Calculated properties

In experiments on unstrained RhHfGe (P-62m), a = 6.591, c = 3.882 Å (X-ray powder diffraction). At the DFT-r2SCAN level, hexagonal RhHfGe (P-62m) (-1.5% biaxial strain in the (10-10) plane) shows a lattice constant c of 3.855 Å, a density of 12.24 g/cm³, a mean distance to the nearest neighbour of 2.584 Å, a shortest distance from Hf to its first shell of neighbours of 2.740 Å, a longest distance from Hf to its first shell of neighbours of 3.446 Å and a strain normal to the (10-10) plane of 1.554 %.
According to DFT-PBEsol, trigonal AlSrGeH (P3m1) has a calculated band gap of 0.5 eV.
At the DFT (LDA) level, hexagonal Co6MgGe6 (P6/mmm) shows a density of states within about 0.4 eV of the Fermi level of 0.638 states/eV per atom.
According to AM05, monoclinic BiRbO2 (C2/c) (remark: without LO-TO splitting) has a top optical phonon of 509 cm-1.
At the DFT-PBEsol level, tetragonal ordered Zr0.25Ti0.75Se2 (P-4m2) (+1% biaxial strain in the (100) plane) shows a density of states within about 0.4 eV of the Fermi level of 0.420 states/eV per atom, an energy relative to the unstrained cell of 1.513 meV/atom and a mean in-plane stress, positive in tension of 1.186 GPa.
At the DFT-PBEsol level, orthorhombic NiCo2Fe3 (Cmmm) (remark: doubtful: it includes the strain energy of another functional's geometry) shows an energy of formation of 0.0 eV/atom.
According to DFT-PBEsol, an atomically thin sheet of ordered Mg0.5Cd0.5Cl2 (-2% uniaxial strain in its plane, at right angles to a shortest lattice vector) has an electron affinity of 3.5 eV.
At the DFT-PBE level, rhombohedral Nb2Ti3CN4 (R3m) (-1% uniaxial strain along [0001]) shows a density of states within about 0.2 eV of the Fermi level of 0.374 states/eV per atom.
At the DFT-PBEsol level, Y2Hf2O7 (C2/m) shows a shear modulus (Hill average) of 30.18 GPa, a Young's modulus (Hill average) of 82.97 GPa, a Poisson's ratio (Hill average) of 0.375, a longitudinal speed of sound in a polycrystal of 4.964 km/s and a transverse speed of sound in a polycrystal of 2.221 km/s.
At the DFT-PBE level, trigonal ScInNAs (P3m1) shows a volume of 21 Å³/atom.
At the DFT-PBE level, cubic TiPbBa2O6 (Fm-3m) shows a volume of 15 Å³/atom.
In the lab, MgAg (Pm-3m) shows a = 3.287 Å (CsCl type (B2)) and a density of 6.013 g/cm³ (beta', single crystal, 350 K). At the DFT-PBEsol level, B2 MgAg (Pm-3m) shows a lattice constant a of 3.280 Å, a density of 6.218 g/cm³, a mean distance to the nearest neighbour of 2.841 Å, a shortest distance from Mg to its first shell of neighbours of 2.841 Å and a longest distance from Mg to its first shell of neighbours of 2.841 Å.
When Fe (Im-3m) is measured, the band gap is 0 eV (a metal, no gap). At the RPBE level, Fe (Im-3m) (started as bcc) shows a calculated band gap of 0.0 eV.
At the DFT (LDA) level, trigonal Sc2GaN3 (P3m1) shows a hole mass (harmonic mean over directions) of 3.406 m_e.
At the PBE+D3(BJ) level, In4Te2SeS (P3m1) (-0.5% biaxial strain in the (0001) plane) shows an energy relative to the unstrained cell of 0.436 meV/atom and a mean in-plane stress, positive in tension of -0.318 GPa.
At the DFT-PBEsol level, rhombohedral FePd (R-3m) (on the lattice of NiFe) (remark: doubtful) shows a density of states within about 0.2 eV of the Fermi level of 0.759 states/eV per atom and a spin polarisation near the Fermi level of -25.18 %.
When FeNi (P4/mmm) is measured, a = 2.533, c = 3.582 Å (tetrataenite, X-ray diffraction). When FeNi (tetrataenite, P4/mmm) is measured, the density is 8.28 g/cm³. At the DFT-PBEsol level, L10 FeNi shows a density of 8.799 g/cm³, a mean distance to the nearest neighbour of 2.479 Å, a lattice constant a of 2.479 Å, a lattice constant c of 3.517 Å and a mean distance from the Fe site to its 12 nearest neighbours of 2.482 Å.
At the PET-OMat-S (machine-learned potential) level, Ba2FeSnO6 (Pmmm) (remark: doubtful) shows a bulk modulus of 121 GPa.
At the DFT-PBEsol level, orthorhombic dicobalt germanide (Co2Ge) (Pnma) shows a density of states within about 0.4 eV of the Fermi level of 1.066 states/eV per atom, a spin polarisation near the Fermi level of -15.94 % and a largest spin moment on one atom of 0.490 μB.
According to PW91, SrVO3 (Pm-3m) (on the lattice of SrMoO3) has a calculated band gap of 0.0 eV.
At the DFT-PBE level, trigonal ordered Ga0.5Al0.5Bi (P3m1) (-2.4% uniaxial strain along [0001]) (remark: doubtful: the k-mesh, or the interpolation on it, may be too coarse) shows a density of states within about 0.2 eV of the Fermi level of 0.048 states/eV per atom.
At the DFT-PBE level, pyrochlore Ta2Sn2O7 shows an energy of formation of -2.2 eV/atom.
At the GW (G₀W₀@PBE) level, rhombohedral HgPbSe2 (R3m) (on the lattice of PbHgTe2) (remark: doubtful: the gap is so narrow that the bands may be crossed or inverted) shows a calculated smallest direct gap of 0.510 eV.
According to GLLB-SC, InSbSe2Te (R3m) (+2% biaxial strain in the (0001) plane, other dimensions held) has a calculated smallest direct gap of 0.650 eV.